Calculated properties

We ran GGA-PBE on VHfC (P3m1) and found that its E_form is -0.48 eV atom⁻¹.
We ran LDA on Nb2O3Se (P3m1) (remark: doubtful: it includes the strain energy of another functional's geometry) and found that its E_form is -2.12 eV atom⁻¹.
We ran PBE+D3(BJ) on ordered SnS1.25Se0.75 (Pm) (ordered Pm structure with 46% unlike-atom pairs) and found that its E_form is -0.46 eV atom⁻¹.
We ran PET-OMat-S (machine-learned potential) on GeC (I-4m2) and found that its E_form is 0.85 eV atom⁻¹.
When KFeHf2O6 (Amm2) is calculated with GGA-PBEsol (remark: not the ground state), the E_form is -2.46 eV atom⁻¹.
We ran GGA-PBEsol on Ti3Nb2N5 (R-3m) (remark: doubtful: it includes the strain energy of another functional's geometry) and found that its E_form is -1.87 eV atom⁻¹.
We ran AM05 on GaLiCs2Cl6 (Fm-3m) (remark: doubtful: it includes the strain energy of another functional's geometry) and found that its E_form is -1.58 eV atom⁻¹.
We ran vdW-DF-cx on moissanite-6H (SiC) (initial structure: P63mc, variant 2) and found that its E_form is -0.25 eV atom⁻¹. In the lab, it shows a formation enthalpy of -65.2 kJ/mol (6H, 298 K).
When Cd3H4O5 (P-3m1) is calculated with PBEsol+D3, the E_form is -1.25 eV atom⁻¹.
We ran PBE+D3(BJ) on wurtzite ZnO (P63mc) and found that its E_form is -1.45 eV atom⁻¹. In the lab, it shows a formation enthalpy of -348.28 kJ/mol (zincite, 298 K).
When AlCr6Si (Pm-3) is calculated with r²SCAN (remark: doubtful: it includes the strain energy of another functional's geometry), the E_form is -0.01 eV atom⁻¹.
We ran GGA-PBEsol on CaCu5-type Pt5Sr and found that its E_form is -0.49 eV atom⁻¹.
When ZnMnTe2 (Cm) is calculated with GGA-PBEsol, the E_form is -0.15 eV atom⁻¹.
When RuZrSr2O6 (P4/mmm) is calculated with r²SCAN (remark: doubtful: it includes the strain energy of another functional's geometry), the E_form is -2.78 eV atom⁻¹.
When Janus SnSSe (P3m1) is calculated with optB88-vdW, the E_form is -0.37 eV atom⁻¹.
When β-Si3N4 (P63/m) (started as P63) is calculated with revPBE (remark: doubtful: it includes the strain energy of another functional's geometry), the E_form is -0.84 eV atom⁻¹. In the lab, it shows a formation enthalpy of -828 kJ/mol, or -1.226 eV/atom (powder, 298.15 K, fluorine combustion calorimetry).